DFT results

## uvarovite (Cr2Ca3Si3O12)
PBE+D3 results
formation energy: -2.83 eV atom⁻¹
measured: formation enthalpy = -6034.6 kJ/mol (uvarovite, 298 K)

## half-Heusler TiPtSn [F-43m]
AM05 results
formation energy: -0.83 eV atom⁻¹

## zinc-blende AlP [F-43m]
PBE0 results
clamped-ion dielectric permittivity ε(∞): 7.11
measured: electronic permittivity = 7.56

## NaCl-type CaSe
DFT-LDA results
formation energy: -2.12 eV atom⁻¹
measured: formation enthalpy = -88 kcal/mol, or -1.91 eV/atom (298 K)

## Dy2Ba3P4S16 [Pbcn]
rev-vdW-DF2 results
average volume per atom: 24.5 Å³/atom
measured: volume = 24.72 Å³/atom (293 K, diffraction)

## InGdBa2Se5 [Cmc21]
r²SCAN results
average volume per atom: 30.6 Å³/atom
measured: volume = 29.57 Å³/atom (153 K, diffraction)

## Nb2CAs MAX phase
r²SCAN+D4 results
single-crystal elastic constant C33: 379 GPa
single-crystal elastic constant C44: 175 GPa
single-crystal elastic constant C66: 117 GPa

## NiYSb [F-43m]
revPBE+D3 results
calculated minimum direct energy gap: 1.26 eV

## MgCa2Si2O7 [P-421m]
r²SCAN results
clamped-ion dielectric permittivity ε(∞): 2.74

## cubic CaF2
r²SCAN results
average volume per atom: 13.4 Å³/atom
measured: volume = 13.50 Å³/atom (100 K, diffraction)

## TiBr2 [P-3m1]
GGA-PBEsol results
remark: it relaxed far from the starting structure
average volume per atom: 23.6 Å³/atom

## Mg4Nb2O9 [P-3c1]
B3LYP results
clamped-ion dielectric permittivity ε(∞): 3.63